monoclinic MgCd2Zn4O7 [Cm], biaxial ε_∥ = -0.5%, (001) plane; DFT-PBEsol (remark: without LO-TO splitting); highest zone-center phonon 527 cm-1
tetragonal ScZr2Al [P4/mmm]; rVV10 (remark: without LO-TO splitting); highest zone-center phonon 243 cm-1
monoclinic LaAuSO2 [P2_1], (001) biaxial strain, ε_∥ = -3.6%, ε_⊥ = 0; hybrid DFT (HSE06) (remark: without LO-TO splitting); highest zone-center phonon 631 cm-1
triclinic Zn3CdSSe2Te [P1], ε = +1.6% along [001], all other strain components zero; DFT (r2SCAN) (remark: without LO-TO splitting); highest zone-center phonon 279 cm-1
orthorhombic MgCd5Te6 [C222], +4.5% shear, axes [010] and [001]; hybrid DFT (HSE06) (remark: without LO-TO splitting); highest zone-center phonon 248 cm-1
monteponite (CdO), biaxial ε_∥ = -1.2%, (001) plane; HISS (remark: without LO-TO splitting); highest zone-center phonon 293 cm-1 [experiment: unstrained CdO (rocksalt, Fm-3m): highest zone-centre phonon = 262 cm⁻¹ (infrared measurements)]
Al5PBi2Sb2 [R3m]; DFT-PBEsol (remark: without LO-TO splitting); highest zone-center phonon 408 cm-1
hexagonal Ca4Ta2O9 [P6_3/m]; SevenNet-l3i5 (machine-learned potential) (remark: without LO-TO splitting); highest zone-center phonon 791 cm-1
ZrGaGe2 [I4/mmm]; DFT-PBEsol (remark: without LO-TO splitting); highest zone-center phonon 204 cm-1
Hf2In2N [R-3m], at 12 GPa; DFT-PBEsol (remark: without LO-TO splitting); highest zone-center phonon 598 cm-1
W2Mo2Si7Ge [I4mm], at 1.5 GPa; PET-MAD-S 1.6 (machine-learned potential) (remark: without LO-TO splitting); highest zone-center phonon 435 cm-1
tetragonal WGe2 [I4/mmm], +0.5% strain applied along the [110] axis; DFT-PBEsol (remark: without LO-TO splitting); highest zone-center phonon 269 cm-1
TaPdSi [Pnma]; PET-OMAD-S (machine-learned potential) (remark: without LO-TO splitting); highest zone-center phonon 392 cm-1
orthorhombic CuAu [Pmma]; EAM (force field) (remark: without LO-TO splitting); highest zone-center phonon 188 cm-1
orthorhombic Al4N3As [Pmm2]; DFT-PBEsol (remark: without LO-TO splitting); highest zone-center phonon 687 cm-1
orthorhombic LuSBr [Pmmn]; r2SCAN+rVV10 (remark: without LO-TO splitting); highest zone-center phonon 327 cm-1
L12 TiAl3 [Pm-3m], +3% shear strain between [110] and [001]; EAM (force field) (remark: without LO-TO splitting); highest zone-center phonon 405 cm-1
tetragonal Pt2Si; BLYP (remark: without LO-TO splitting); highest zone-center phonon 273 cm-1
HfTiRuZn [I4/mmm]; DFT (r2SCAN) (remark: without LO-TO splitting); highest zone-center phonon 255 cm-1
monoclinic Ge5Si3 [Cm], biaxial ε_∥ = +2%, (010) plane; Tersoff (force field) (remark: without LO-TO splitting); highest zone-center phonon 429 cm-1
rhombohedral ScFClI [R3m]; r2SCAN+D3(BJ) (remark: without LO-TO splitting); highest zone-center phonon 350 cm-1
orthorhombic InGaB2N4 [Amm2], +3.6% strain applied along the [010] axis; DFT-PBEsol (remark: without LO-TO splitting); highest zone-center phonon 911 cm-1
CrB-type VB [Cmcm], biaxial ε_∥ = +2.4%, (100) plane; DFT (r2SCAN) (remark: without LO-TO splitting); highest zone-center phonon 728 cm-1
hexagonal Hf2SiO [P6_3/mmc], biaxial ε_∥ = +1%, (0001) plane; DFT-PBEsol (remark: without LO-TO splitting); highest zone-center phonon 454 cm-1
NbTi3Sb2P2 [P3m1], +1.5% uniaxial strain along [0001]; DFT-PBEsol (remark: without LO-TO splitting); highest zone-center phonon 429 cm-1
tetragonal PbMgBiH [P4/nmm], in the BaMgBiH lattice; DFT (r2SCAN) (remark: without LO-TO splitting); highest zone-center phonon 587 cm-1
tetragonal W2SO5 [P4mm], biaxial ε_∥ = +0.5%, (110) plane; MACE-MPA-0 (machine-learned potential) (remark: doubtful: it relaxed to a cell whose proportions differ from the given one's by over 8%; without LO-TO splitting); highest zone-center phonon 998 cm-1
hexagonal Ti4ZnInO2 [P-6m2], biaxial ε_∥ = -2.4%, (10-10) plane; PET-OMAD-S (machine-learned potential) (remark: without LO-TO splitting); highest zone-center phonon 535 cm-1
tetragonal Ni2AuAg3 [P4/mmm]; HISS (remark: doubtful; without LO-TO splitting); highest zone-center phonon 193 cm-1
rhombohedral Pb2CdSnTe4 [R3m], -1% strain applied along the [0001] axis; DFT-PBEsol (remark: without LO-TO splitting); highest zone-center phonon 129 cm-1
monoclinic AlPO4 [P2_1], biaxial ε_∥ = -2.4%, (001) plane; hybrid DFT (HSE06) (remark: without LO-TO splitting); highest zone-center phonon 1281 cm-1
trigonal Ge3SeTe2 [P3m1], biaxial ε_∥ = +1.2%, (0001) plane; DFT (LDA) (remark: without LO-TO splitting); highest zone-center phonon 185 cm-1